{"compound": "Ni2Cu7", "space_group": "P-31m", "method": "DFT-r2SCAN", "volume per atom [Å³/atom]": 11}
{"compound": "InGa5Sb3Bi2As", "space_group": "Pmm2", "method": "PET-MAD-S 1.6 (machine-learned potential)", "volume per atom [Å³/atom]": 30}
{"compound": "Cr4AgZnTe2Se6", "space_group": "R3m", "method": "DFT-PBEsol", "volume per atom [Å³/atom]": 22}
{"compound": "GaAl3P2As2", "space_group": "P3m1", "method": "DFT-PBEsol", "volume per atom [Å³/atom]": 22}
{"compound": "Cs2PdNiH6", "space_group": "P-3m1", "method": "DFT-r2SCAN", "volume per atom [Å³/atom]": 17}
{"compound": "CaMgAgAu4", "space_group": "I-4m2", "method": "DFT-HSE06", "volume per atom [Å³/atom]": 20}
{"compound": "ZnTeO3", "space_group": "Pnma", "method": "MACE-MPA-0 (machine-learned potential)", "volume per atom [Å³/atom]": 13, "measured": "ZnTeO3 (Pbca): volume 14.46 Å³/atom (diffraction)"}
{"compound": "Ba2CaNBi", "space_group": "P4/mmm", "method": "DFT-PBEsol", "volume per atom [Å³/atom]": 30}
{"compound": "SnMoO4", "space_group": "I41md", "method": "PET-OMat-S (machine-learned potential)", "remark": "not the ground state", "volume per atom [Å³/atom]": 12}
{"compound": "Y3ZnGa2", "space_group": "P-3m1", "method": "DFT-r2SCAN", "volume per atom [Å³/atom]": 23}
{"compound": "PtPd3P", "space_group": "C2/m", "method": "PET-MAD-S 1.6 (machine-learned potential)", "volume per atom [Å³/atom]": 15}
{"compound": "Ti6RuFe", "space_group": "I4/mmm", "method": "DFT-PBEsol", "volume per atom [Å³/atom]": 15}
{"compound": "Fe3CoPd4Mn4Ni4", "space_group": "P2/m", "method": "PET-OMat-S (machine-learned potential)", "volume per atom [Å³/atom]": 13}
{"compound": "CoNi3Cu3", "space_group": "R3m", "method": "DFT-PBEsol", "volume per atom [Å³/atom]": 11}
{"compound": "RbLiH2Cl4", "space_group": "I222", "method": "DFT-HSE06", "volume per atom [Å³/atom]": 24}
{"compound": "SnGeHf2Br12", "space_group": "C2/m", "method": "r2SCAN+rVV10", "volume per atom [Å³/atom]": 31}